Computed values

- TaW2 [C2/m], (001) surface, 12.1 Å film: r2SCAN density of states within about 0.2 eV of the Fermi level 0.642 states/eV per atom
- rhombohedral In3Ga4P3As4 [#160], neutral missing In atom (next to 4 P), supercell size: 42 atoms: r2SCAN+D3(BJ) (remark: doubtful: the moment doesn't fit the electron count, so bands are partly filled on this k-mesh) net spin moment of the cell 2.111 μB, largest spin moment on one atom 0.447 μB
- Ba3SiI2 [Fddd]: HSE06 lattice constant a 10.16 Å, lattice constant b 14.20 Å, lattice constant c 29.77 Å, density 4.292 g/cm³, mean distance to the nearest neighbour 3.373 Å, shortest distance between two atoms 3.254 Å; vs observed: a = 10.057, b = 14.064, c = 29.526 Å (single crystal, single-crystal X-ray diffraction, on the paper's own axes)
- monoclinic InRhBr6 [#5], two-dimensional crystal, number of layers: 2: vdW-DF-cx cleavage energy 0.24 J/m²
- tetragonal In4GaP3Sb2 [#119], neutral missing Sb atom, supercell size: 30 atoms: r2SCAN mean outward shift of the defect site's first shell of neighbours -0.458 Å, largest shift of a host atom 0.545 Å
- tetragonal MgC2 [#136], (110) face, 8.3 Å thin film: LDA electron affinity 3.96 eV
- triclinic Ru2RhCo2Al5 [#1], Pt substituting for Co (14-fold site), 1 out of 6: HSE06 substitution energy -2.00 eV
- trigonal Y3AuAl3Si2 [#157], neutral missing Si atom, 27-atom cell, chemical potentials of the pure elements: PET-OMat-S (machine-learned potential) formation energy 2.07 eV